| compound | space group | case | lab value | method | electrical resistivity at 300 K [μΩ·cm] |
|---|---|---|---|---|---|
| Au2SbSn | Pm | - | - | PBEsol | 13.7 |
| SrCu | Cmcm | - | - | PBEsol | 12.3 |
| ZrNbV2N4 | Pmm2 | - | - | r²SCAN | 52.1 |
| YCu3Ge | P4mm | - | - | PBEsol | 18.6 |
| AgCuZn2 | Pmmn | - | - | PBEsol | 5.8 |
| LaZn2GaGe | Imm2 | - | - | PBEsol | 32.9 |
| Nb3VC2Si2 | Pm | - | - | PBEsol | 28.3 |
| Ti2CO | I41/amd | - | - | PBEsol | 18.3 |
| Zr2Al | I4/mcm | on the lattice of Zr2Si | unstrained Zr2Al (phase not stated): resistivity 80 μΩ cm (293 K) | PBEsol | 39.7 |
| Sc2Ru3Sn | Cmmm | - | - | r²SCAN | 11.5 |
| HfNiGa | I4mm | - | - | r²SCAN | 52.9 |
| HfGe2 | Fddd | on the lattice of TiGe2 | unstrained HfGe2 (Cmcm): resistivity 170 μΩ cm (polycrystal, 293 K, four-probe) | PBEsol | 9.5 |
| IrCo2Al3 | Cmmm | - | - | r²SCAN | 4.6 |
| Si4C3Ge | P-43m | -3% biaxial strain in the (001) plane | - | PBEsol | 37.5 |
| ScSe | P-6m2 | - | - | r²SCAN | 80.1 |
| SrCaPtAl | R3m | - | - | PBEsol | 34.2 |
| Nb2Al3 | P4/m | - | - | PBEsol | 29.8 |
| MgLa2N2 | I4/mmm | - | - | r²SCAN | 93.4 |
| Nb2TiMo | Fm-3m | on the lattice of Nb2WMo | - | r²SCAN | 24.9 |
| TiRuPdPt | Pmmm | - | - | PBEsol | 19.2 |
| HfNbCN | Pmma | - | - | r²SCAN | 36.8 |
| ZrHfIr6 | P4/mmm | - | - | PBEsol | 11.0 |
| Ru7Al | P-6m2 | - | - | PBEsol | 12.1 |
| Hf2GaN | R3m | at 7.5 GPa | - | PBEsol | 19.8 |